crystal & symmetry & system & theory & volume [Å³ per atom] & measured \\
\hline
K2Na2SiO4 & C2/m & - & r2SCAN-L & 14 & - \\
CaAgZnSi2 & I-4m2 & -1.5% (001) biaxial strain & LDA & 17 & - \\
Ba3MgGe2 & Pn-3m & - & LDA & 36 & - \\
CuAgCdSnS2Se2 & P1 & - & HSE06 & 25 & - \\
ilmenite-type lithium metaniobate & - & - & HSE06 & 11 & volume = 11.26 Å³/atom (diffraction) \\
Hf2ZrGa3Al6 & Fmmm & under 6 GPa pressure & HISS+SOC & 16 & - \\
Ga5P2As2Sb & I-4m2 & - & PET-OMat-S (machine-learned potential) & 24 & - \\
RbBrF2 & R-3m & -2.25% (0001) biaxial strain & HSE06 & 27 & - \\
TiSnPt3Se10 & P3m1 & under 1.5 GPa pressure & GFN1-xTB (tight binding) & 19 & - \\
CdZn5O6 & P3m1 & - & r²SCAN & 12 & - \\
V3ZnCu & I4mm & - & LDA & 12 & - \\
ScGe2GaSe5 & P3m1 & - & LDA & 22 & - \\
ordered ZnS0.25Se0.75 & P-43m & under 2 GPa pressure & r²SCAN & 21 & - \\
Zr2PdSi2 & Immm & - & PBEsol & 17 & - \\
Ti4Cu & I4/m & - & vdW-DF-cx & 16 & - \\
Mo3AlGa2Sb3 & Fmm2 & - & PET-OMAD-S (machine-learned potential) & 17 & - \\